Compound  Space group  Case  experiment  Method  Calculated E_g^dir [eV]
Cu2InGaO4  No. 187  -  -  PBE0  3.422
ZrO2  P42/nmc  +2.4% biaxial strain in the (001) plane, other dimensions held  ZrO2 (tetragonal, P42/nmc): smallest direct gap = 5.87 eV (film, nanostructure, 5 nm layers in Al2O3 nanolaminate, Al2O3 absorption subtracted, optical transmission and reflection)  GW (G0W0@PBE)  5.191
GeSiO4  No. 18  -  -  HSE06@PBE  5.227
Na3H6TaO7  R3  -  -  PBE0  7.002
In2GaAs3  No. 156  -  -  HSE06  0.163
LaLuTaNbO8  P2  -  -  r2SCAN  4.176
Cd4S3Se  No. 25  (001)-plane biaxial strain: +0.8%  -  PBEsol0  2.193
α-quartz SiO2  No. 154  at 20 GPa  SiO2 (P42/mnm) at ambient pressure: optical gap = 8.75 eV (single crystal, 290 K, optical absorption threshold)  HSE06@PBE  8.627
GeSn5N8  No. 166  -  -  PBE0@PBE  2.024
KBr  P63/mmc  -  KBr (Fm-3m): band gap = 7.3 eV (threshold of recombination-luminescence excitation)  r2SCAN0  6.366
SnMgO2  P4/nmm  -  -  HSE06@PBE  2.388
LuNbO4  No. 115  -  -  PBE  1.996
La2TaSbO8  Cm  +2% biaxial strain in the (010) plane, other dimensions held  -  PBEsol  3.396
TlO4Cl  No. 216  +2.25% biaxial strain in (110), no Poisson relaxation  -  r2SCAN  4.973
CuAu-I GaAlAs2  -  -  -  GW (G0W0@PBEsol)  1.898
Ca2NH  P-6m2  at 6 GPa  -  r2SCAN  1.756
Hf2ZrO6  No. 139  -  -  HSE06@PBE  5.504
LaLuAl2O6  No. 155  -  -  HSE06  6.654
3R-MoSe2  -  -  MoSe2 (P63/mmc): smallest direct gap = 1.55 eV (single crystal, 300 K, A exciton transition energy, exciton binding not added, piezoreflectance)  GW (G0W0@PBE)  2.001
LiBeSb  No. 186  -  -  HSE03  1.599
Ba4HfZrTi2O12  No. 38  (100)-plane biaxial strain: -1%  -  r2SCAN  2.820
half-Heusler NbFeBi  -  -  -  GW (G0W0@LDA)  0.820
rutile HfO2  -  (001)-plane biaxial strain: -2%  unstrained HfO2 (monoclinic, P21/c): smallest direct gap = 5.61 eV (powder, 300 K, diffuse reflectance)  HSE06@PBE  5.864
BiSbS3  -  two-dimensional (2D) nanosheet, uniaxially strained in-plane by +0.75%, normal to a shortest lattice vector  -  HSE06@PBE  1.681